Computed values

| compound | symmetry | case | observed | method | remark | result |
|---|---|---|---|---|---|---|
| Re3SnS4Te4 | R3m | Bi substituting for Te (next to 2 Re and 1 Sn), 1 in 16 | - | rev-vdW-DF2 | - | density of states within about 0.4 eV of the Fermi level 0.428 states/eV per atom |
| Ag6SnSb | P4/mmm | Cd dopant on a Sn site (Cd_{Sn}), on 1 of 4 sublattice sites | - | rMS-RPBEl | doubtful | density of states within about 0.4 eV of the Fermi level 0.298 states/eV per atom |
| rhombohedral Sb | - | Y at a substitutional site (Y_{Sb}), 3.12% Y-doped | - | GGA-PBEsol | - | density of states within about 0.4 eV of the Fermi level 0.275 states/eV per atom |
| Cd2Zn5Te7 | R3m | neutral Te-site vacancy (V_{Te}) (site 2 of 7), simulation box of 42 atoms | - | r²SCAN | - | mean outward shift of the defect site's first shell of neighbours -0.033 Å; largest shift of a host atom 1.066 Å |
| (010) GaAl4P2Sb3 surface | Cm | slab thickness = 4.2 Å | - | HSE03 | - | ionization potential 5.63 eV |
| (11-20) Mn2AuC surface | R-3m | slab thickness = 5.8 Å | - | GGA-PBEsol | - | density of states within about 0.2 eV of the Fermi level 0.589 states/eV per atom; spin polarisation near the Fermi level -24.46 %; largest spin moment on one atom 2.615 μB |
| CrFePd3Pt3 | Amm2 | - | - | r²SCAN | - | density of states within about 0.4 eV of the Fermi level 0.926 states/eV per atom; spin polarisation near the Fermi level 21.72 %; largest spin moment on one atom 3.533 μB; energy of mixing from CrFePt6 and CrFePd6 in the P4/mmm structure -15.87 meV/atom |
| 3R-CuAlO2 | - | Zr dopant on a Cu site (Zr_{Cu}), on 1 of 16 sublattice sites | - | HSE | - | theoretical widest gap near the Fermi level 1.442 eV; theoretical gap between filled and empty levels 1.036 eV; net spin moment of the cell 3 μB; largest spin moment on one atom 0.689 μB |
| W3MoS7Te | P3m1 | Se substituting for Te, 1 in 4 | - | r2SCAN+rVV10 | - | substitution energy -1.27 eV |
| LiBi | P4/mmm | - | - | GGA-PBEsol | - | density of states within about 0.2 eV of the Fermi level 0.320 states/eV per atom; mean Fermi velocity 13.60 10⁵ m/s |
| CoPd2CuO | P4/mmm | - | - | RPA@PBEsol | doubtful: it includes the strain energy of another functional's geometry | energy of mixing from Pd3CuO and Co3CuO in the Pm-3m structure -31.25 meV/atom |
| V4WRu | Cmmm | - | - | HSE | - | theoretical band gap 0.00 eV |
| SbTaO4 | Pnna | - | SbTaO4 (Pna21): band gap = 3.7 eV (powder, diffuse reflectance) | LAK | - | theoretical widest gap near the Fermi level 3.535 eV; theoretical gap between filled and empty levels 3.535 eV |
| CsLiHgSe2 | Cmme | Cu dopant on a Hg site (Cu_{Hg}), on 1 of 6 sublattice sites | - | HSE | - | theoretical widest gap near the Fermi level 2.364 eV; theoretical gap between filled and empty levels 0.592 eV; net spin moment of the cell 1 μB; largest spin moment on one atom 0.246 μB |
| Ca2PtAu | Fm-3m | neutral antisite Au on the Pt sublattice (Au_{Pt}), 32-atom cell, chemical potentials of the pure elements | - | GGA-PBEsol | - | defect formation energy 0.21 eV |
| (100) Ag4In5 surface | C2/m | slab thickness = 5.0 Å | - | GGA-PBEsol | - | surface energy 0.73 J/m² |
| (11-20) AgInSe2 surface | P3m1 | slab thickness = 4.3 Å | - | LDA | doubtful: it includes the strain energy of another functional's geometry | surface energy 0.30 J/m² |
| Ag2Cu | P-3m1 | Li substituting for Ag (site 1 of 3), 1 in 24 | - | vdW-DF-cx | doubtful: it includes the strain energy of another functional's geometry | substitution energy -0.52 eV |
| HfVZrCrN4 | Pmm2 | - | - | GGA-PBEsol | - | volume 10.2 Å³ per atom |
| Ta5W3 | P4/mmm | - | - | WC | - | density of states within about 0.4 eV of the Fermi level 0.901 states/eV per atom |
| Ti4Co3Pd | R-3m | (11-20) surface, 4.2 Å film | - | r²SCAN | doubtful | surface energy 1.93 J/m² |
| ordered MoS1.5Te0.5 | P2/m | sheet, thickness of 2 layers | - | LDA | - | electron affinity 3.87 eV |
| Hf5Si3 | P6_3/mcm | Fe dopant on a Si site (Fe_{Si}), 5.56% Fe-doped | - | TASK | - | density of states within about 0.4 eV of the Fermi level 0.449 states/eV per atom; spin polarisation near the Fermi level -3.49 %; net spin moment of the cell 2.49 μB; largest spin moment on one atom 2.776 μB |
| Sc4PS4 | I4/m | (110) surface, 17.3 Å film | - | LDA | doubtful: it includes the strain energy of another functional's geometry | surface energy 1.31 J/m² |